DFT results

With DFT (r2SCAN), we obtain for Sc2Ir5B2Si in P4/mbm an a-axis lattice constant of 9.190 Å and a c-axis length of 3.106 Å. Experiment gives it a = 9.227, c = 3.069 Å (diffraction).